Calculated properties

Q: What does r2SCAN give for Ca₂RuSn₂ (space group C2/m)?
A: The reflectance (450 nm) is 45 %, the reflectance (550 nm) is 46 %, the reflectance (633 nm) is 46 % and the reflectance (650 nm) is 47 %.

Task: estimate the r2SCAN+rVV10 result for Ce₂Rb₃S₆Sn (space group C2/m).
Answer: plasma frequency 0.02 eV, rms Fermi velocity 0.01 ×10⁵ m/s, lowest plasma frequency 0.01 eV and highest plasma frequency 0.02 eV

Q: What does r2SCAN+rVV10 give for Cl₅Cs₂NbS (space group I4mm)?
A: The bulk over shear modulus is 1.98, the longitudinal sound speed is 2.76 km/s, the transverse sound speed is 1.51 km/s, the mean sound speed is 1.69 km/s, the Debye temperature is 162 K and the minimum lattice thermal conductivity is 0.34 W/(m K).

Q: What does r2SCAN give for Ca₂Fe₂LiN₃ (space group C2/c)?
A: The mean Bader basin volume (Li) is 3.3 Å³, the mean Bader basin volume (Ca) is 13.1 Å³, the mean Bader basin volume (Fe) is 15.5 Å³ and the mean Bader basin volume (N) is 16.2 Å³.

Task: estimate the r2SCAN+rVV10 result for C₁₂H₂₄Cl₂CuMn₂N₄O₈ (space group P1̄).
Answer: electrons per atom (filled shells, Cl 3p) 5.7 and band centre from the valence band top (filled shells, Cl 3p) -3.24 eV

Task: estimate the r2SCAN result for SrAu4Bi (space group F-43m).
Answer: reflectance (450 nm) 57 %, reflectance (550 nm) 57 %, reflectance (633 nm) 52 % and reflectance (650 nm) 54 %

Task: estimate the r2SCAN result for Ni₄SrZn₈ (space group I4/mmm).
Answer: field gradient Vzz (Sr) 5.74 ×10²¹ V/m², field gradient's asymmetry (Sr) 0.00, quadrupole coupling size (Sr) 42.3 MHz, highest NQR line (Sr) 7.05 MHz, field gradient Vzz (Ni) -3.54 ×10²¹ V/m² and field gradient's asymmetry (Ni) 0.12

Task: estimate the r2SCAN+rVV10 result for BaFe2Se3 (space group Pm).
Answer: computed band gap 0.92 eV
Measurements on BaFe2Se3 (Pnma) find a band gap of 0.25 eV (single crystal, 300 K, optical conductivity onset from reflectivity).

Q: What does r2SCAN give for MgRu₂Ta (space group P4/mmm)?
A: The plasma frequency is 5.22 eV, the rms Fermi velocity is 5.66 ×10⁵ m/s, the resistivity times mean free path is 11.2 ×10⁻¹⁶ Ω m², the lowest plasma frequency is 4.32 eV, the highest plasma frequency is 5.62 eV and the resistivity times mean free path along best axis is 10.3 ×10⁻¹⁶ Ω m².

Task: estimate the r2SCAN result for InSb₂Ti₅ (space group I4/mcm).
Answer: bulk modulus 121 GPa

Q: What does r2SCAN+U+rVV10 shifted to the HSE06 gap give for RbMnSbCl6 (space group P312)?
A: The onset of direct absorption at 1 per μm is 4.34 eV, the computed onset above band gap is 0.01 eV, the onset of direct absorption at 10 per μm is 4.41 eV, the direct absorption at 589 nm is 0.00 per μm and the efficiency of an ideal solar cell 0.5 μm thick by direct absorption is 0.0 %.

Task: estimate the r2SCAN result for AgGa3Cr8Se16 (space group P-4m2).
Answer: mean Bader basin volume (Ag) 22.6 Å³, mean Bader basin volume (Ga) 16.2 Å³, mean Bader basin volume (Cr) 11.0 Å³ and mean Bader basin volume (Se) 27.8 Å³

Task: estimate the r2SCAN+rVV10 result for C₆H₁₆Cl₂N₁₂O (space group Cmc2₁).
Answer: electrons per atom (filled shells, C 2p) 1.9, band centre from the valence band top (filled shells, C 2p) -6.46 eV, electrons per atom (filled shells, H 1s) 0.5, band centre from the valence band top (filled shells, H 1s) -7.26 eV, electrons per atom (filled shells, O 2p) 5.0 and band centre from the valence band top (filled shells, O 2p) -3.70 eV

Q: What does r2SCAN give for EuV2Al20 (space group Fd-3m)?
A: The elastic constant (C11) is 180 GPa, the elastic constant (C12) is 56.4 GPa and the elastic constant (C44) is 74.0 GPa.

Task: estimate the r2SCAN result for MgNiPd4Ga2 (space group P4/mmm).
Answer: states at the Fermi level per eV per atom of its element (Ni 3d) 0.40, states at the Fermi level per eV per atom of its element (Pd 4d) 0.11, states at the Fermi level per eV per atom of its element (Ga 4s) 0.016 and states at the Fermi level per eV per atom of its element (Ga 4p) 0.22

Q: What does r2SCAN give for NiPt₂Sc (space group P4/mmm)?
A: The quadrupole coupling size (Ni) is 7.41 MHz and the highest NQR line (Ni) is 3.71 MHz.